{"compound": "Ca2CuO2Cl2", "space_group": "I4/mmm, #139", "system": "(100) slab, 3.8 Å film", "method": "DFT (PBEsol)", "surface energy [J/m2]": 0.7}
{"compound": "rock-salt ScN", "system": "neutral nitrogen vacancy, 54-atom cell, Sc-rich", "method": "optB88-vdW", "remark": "doubtful: it includes the strain energy of another functional's geometry", "defect formation energy [eV]": -0.6}
{"compound": "shandite Co3InSnS2", "lab value": "a = 5.311, c = 13.476 Å (shandite-type, hexagonal setting, powder X-ray diffraction)", "method": "DFT (PBE)", "lattice constant a [Å]": 5.301, "lattice constant c [Å]": 13.65}
{"compound": "Si13C3", "space_group": "Pm, #6", "system": "neutral silicon self-interstitial, 32-atom cell, Si-rich", "method": "r2SCAN meta-GGA", "remark": "doubtful: it includes the strain energy of another functional's geometry", "defect formation energy [eV]": 3.5}
{"compound": "Pb2STe", "space_group": "R-3m", "system": "(11-20) surface, 6.7 Å film", "method": "r2SCAN meta-GGA", "ionization energy [eV]": 4.5}
{"compound": "SnGeO4", "space_group": "Pmn21", "system": "neutral Sn-on-Ge antisite, 24-atom cell", "method": "mBJ", "computed widest gap near the Fermi level [eV]": 3.242, "computed gap between filled and empty levels [eV]": 3.242}
{"compound": "ordered Ta0.8Nb0.2C", "system": "thin film exposing the (100) face, about 9 Å thick ({211} on the underlying cubic axes), with Ti for the outermost Ta", "method": "DFT (PBEsol)", "net moment [μB/atom]": 0.1}
{"compound": "rock-salt ZnO", "space_group": "Fm-3m, #225", "system": "(110) slab, 9.2 Å film", "method": "rigid-ion Morse (force field)", "surface energy [J/m2]": 1.9}